{"formula": "ilmenite-type manganese metastannate", "xc": "r2SCAN+U", "formation energy [eV atom⁻¹]": -1.98}
{"formula": "rock salt hafnium monocarbide", "xc": "r2SCAN+rVV10", "magnetic moment [Bohr magnetons per atom]": 0.00}
{"formula": "monoclinic SnHfO₄", "sg": "P2/c, no. 13", "xc": "r2SCAN, without spin-orbit coupling, over all directions", "effective mass of electrons [mₑ]": 0.49}
{"formula": "hexagonal Ca₃Li₄", "sg": "P-6m2, no. 187", "xc": "vdW-DF-cx", "calculated density [g/cc]": 1.13, "energy above the lowest-energy combination of other phases [meV/atom]": 70, "D(E_F) [per eV per atom]": 0.62}
{"formula": "orthorhombic AlSiCN", "sg": "Pca2₁, no. 29", "xc": "r2SCAN meta-GGA", "magnetic moment [Bohr magnetons per atom]": 0.00}
{"formula": "zinc blende indium(III) phosphide", "measured": "band gap 1.35 eV (sphalerite, at Γ)", "xc": "HSE06 hybrid DFT", "calculated band gap [eV]": 1.36}
{"formula": "monoclinic Zn₃PtSr₂", "sg": "Cm, no. 8", "xc": "r2SCAN, from the optical spectrum", "ħω_p (Drude) [eV]": 3.95}
{"formula": "trigonal TaTiN", "sg": "P3m1, no. 156", "xc": "Ziman's formula (on r2SCAN's electron-phonon coupling, with PBEsol's spin-orbit correction)", "temperature coefficient of the phonon-limited resistivity at 300 K (r2SCAN, with any spin-orbit correction) [% per K]": 0.437}
{"formula": "Ag2HgGeTe4", "sg": "I-4", "xc": "r2SCAN+rVV10", "G-modulus [GPa]": 14, "modulus of elasticity [GPa]": 37}
{"formula": "fluorite-type nickel disilicide", "measured": "volume 13.17 Å³/atom (diffraction)", "xc": "first-order quasi-harmonic phonons in HSE06 (with r2SCAN's k-mesh correction)", "HSE06 volume at 300 K including vibrational effects [Å³/atom]": 13.08, "HSE06 share of the thermal expansion from γ > 0 modes offset by γ < 0 modes at 300 K [%]": 0.00}
{"formula": "rhombohedral CaNi₃C₄O₁₂", "sg": "R32, no. 155", "xc": "r2SCAN+U", "calculated band gap [eV]": 3.76}
{"formula": "La4Rh2Br3", "sg": "P-3m1", "xc": "r2SCAN+D4", "formation energy [eV atom⁻¹]": -1.44}